DFT results

- Hg2SeTe2Zn (space group #156): r2SCAN meta-GGA volume 31.2 Å³ per atom
- Ta3W intermetallic (space group #71): RPA@r2SCAN energy of formation -0.05 eV per atom
- Co2Pt2Ni3Al7 (space group P4/mmm), -2% biaxial strain in the (001) plane: r2SCAN meta-GGA density of states within about 0.4 eV of the Fermi level 0.384 states/eV per atom
- NiPt5 intermetallic (space group #123): MACE-MPA-0 (machine-learned potential) energy of formation -0.04 eV per atom
- iron nickel titanium oxide FeNiTi2O6 (space group #146): SevenNet-0 (machine-learned potential) volume 10.6 Å³ per atom
- Cd3MgS3Se (space group #123): DFT-LDA density of states within about 0.2 eV of the Fermi level 0.143 states/eV per atom
- MgLi2SnS4 (space group P-42m): GW (G0W0 from r2SCAN) computed smallest direct gap 3.756 eV
- AgB2Ba2O6 (space group #12): WC density of states within about 0.4 eV of the Fermi level 0.117 states/eV per atom
- B6NP5 (space group #25), +3% biaxial strain in the (001) plane: TASK hole mass (harmonic mean over directions) 0.262 m_e, median energy of the optical transitions 6.904 eV
- nickel iron tantalum oxide Ni2FeTaO6 (space group #146): OFR2 hole mass (harmonic mean over directions) 2.303 m_e, largest spin moment on one atom 3.915 μB
- hafnium zirconium titanium selenide HfZrTiSe6 (space group #8), +2% uniaxial strain along [100], other dimensions held: GAM (remark: doubtful: the gap is so narrow that the bands may be crossed or inverted) computed smallest direct gap 0.198 eV
- BrLaO2Sn (space group #107): r2SCAN meta-GGA volume 21.1 Å³ per atom
- La4PdIrSn8 intermetallic (space group #8): BEEF-vdW (remark: doubtful: it includes the strain energy of another functional's geometry) energy of formation -0.66 eV per atom
- ScMn3Pt12 intermetallic (space group #123): DFT (PBEsol) net moment 0.76 μB per atom
- SrAg4Zn intermetallic (space group #187): HISS (remark: without LO-TO splitting) top optical phonon 181 cm⁻¹
- AsIrTe (space group #29): r2SCAN meta-GGA hole mass (harmonic mean over directions) 0.344 m_e, median energy of the optical transitions 3.717 eV
- Al2In3P3Sb2 (space group #44), +1% uniaxial strain along [100]: HSE06 hybrid DFT computed smallest direct gap 1.109 eV
- Hg5MgSeTe5 (space group #156), -2.25% uniaxial strain along [1-100], other dimensions held: r2SCAN meta-GGA energy relative to the unstrained cell 3.409 meV/atom, uniaxial stress, positive in tension -1.454 GPa
- CdGeO6Te (space group #149): evGW0@r2SCAN computed smallest direct gap 5.104 eV
- lanthanum yttrium oxide (space group #187), -0.8% biaxial strain in the (0001) plane: DFT-LDA hole mass (harmonic mean over directions) 1.517 m_e, energy relative to the unstrained cell 1.873 meV/atom, mean in-plane stress, positive in tension -1.747 GPa
- C14H4Te12 (space group #2), at 4.5 GPa: r2SCAN+rVV10 density of states within about 0.4 eV of the Fermi level 0.104 states/eV per atom
- C4H12Br4CuN2 (space group #15), at 3 GPa: HSE06+D3 longest distance from N to its first shell of neighbours 1.031 Å, change in volume -13.73 %
- AlBiGaN (space group #31), +1.2% biaxial strain in the (010) plane: v2-sregTM density of states within about 0.2 eV of the Fermi level 0.305 states/eV per atom
- magnesium mercury zinc telluride MgHg2ZnTe4 (space group #82): r2SCAN meta-GGA mean electron mass 0.09 electron masses
- Ti2TaMo (space group P4/mmm): MS1 computed band gap 0.00 eV
- C20H18 (space group C2), at 4.5 GPa: PET-MAD-S 1.6+D3(BJ) (machine-learned potential) volume 7.1 Å³ per atom [experiment: C20H18 (C2) at ambient pressure: volume = 9.16 Å³/atom (130 K, diffraction)]
- zinc metasilicate (space group #155), -1% biaxial strain in the (0001) plane: r2SCAN meta-GGA computed smallest direct gap 4.503 eV
- Cd2S2SnTe (space group #139): rMS-RPBEl volume 25.0 Å³ per atom
- Sc2TiN3 (space group Cmcm): r2SCAN meta-GGA density of states within about 0.4 eV of the Fermi level 0.224 states/eV per atom
- gurimite (barium orthovanadate), +0.5% uniaxial strain along [1-100]: r2SCAN meta-GGA onset of strong absorption (10 per μm) 4.343 eV, reflectance at 589 nm 12.89 %, refractive index at 589 nm 2.120, extinction coefficient at 589 nm 0.000, refractive index at 193 nm 2.136, extinction coefficient at 193 nm 0.924
- wurtzite cadmium telluride (space group #186), +3.6% shear strain between [11-20] and [1-100]: mTASK mean electron mass 0.13 electron masses [experiment: unstrained CdTe (F-43m): electron mass = 0.11 m_e (298 K)]
- CoPtO4 (space group I41md), spins ferromagnetic: r2SCAN meta-GGA (remark: doubtful) net moment 0.40 μB per atom